DFT results

compound	symmetry	method	remark	resistivity at 300 K [μΩ cm]	experiment
Lu₂TcAg	P4/mmm	DFT (r2SCAN)	-	17.4	-
L10 TiGa	P4/mmm	DFT (PBEsol)	-	15.6	-
BaNi₂P₂	I4/mmm	DFT (PBEsol)	-	29.1	-
LuZnSi	P-6m2	DFT (r2SCAN)	-	20.3	-
HfSiAs	P4/nmm	DFT (PBEsol)	-	16.6	-
ScBeC	P6̄m2	DFT (r2SCAN)	-	14.5	-
CrB-type YGe	-	DFT (r2SCAN)	-	28.2	resistivity = 79 μΩ cm (298 K)
Nb3Ru	Fm-3m	DFT (r2SCAN)	-	9.8	-
LiNi₃Sn₂	P6/mmm	DFT (PBEsol)	-	11.8	-
CaNi₂Ge₂	I4/mmm	DFT (r2SCAN)	-	18.3	-
LiNi₂P₂	I4/mmm	DFT (PBEsol)	-	19.2	-
PdSbTe	P213	DFT (r2SCAN)	-	29.2	-
LaRu2Si2	I4/mmm	DFT (PBEsol)	-	15.2	-
VGa₃	I4/mmm	DFT (PBEsol)	-	28.8	-
yttrium dialuminide	Fd3̄m	DFT (PBEsol)	-	34.7	-
CuBeSi	P4/nmm	DFT (r2SCAN)	-	8.0	-
Pd2CuZn	Fm-3m	DFT (PBEsol)	-	2.6	-
trigonal iridium ditelluride	-	DFT (r2SCAN)	-	45.5	IrTe2 (C2/m): resistivity = 120 μΩ cm (polycrystal, 300 K, PPMS resistivity)
Cr₂CN	P6̄m2	DFT (PBEsol)	-	6.9	-
Nb2BS	P63/mmc	DFT (r2SCAN)	-	19.2	-
NaCa₂N	P6₃/mmc	DFT (r2SCAN)	relaxed again to a volume 9% larger than its try's	7.7	-
LaRu₂GeAs	I4mm	DFT (r2SCAN)	-	27.3	-
211 MAX phase Ta₂AlC	-	DFT (PBEsol)	-	13.1	resistivity = 25.6 μΩ cm (ceramic)
Rb₂Na₅CaH₄	P4/mmm	DFT (r2SCAN)	-	16.8	-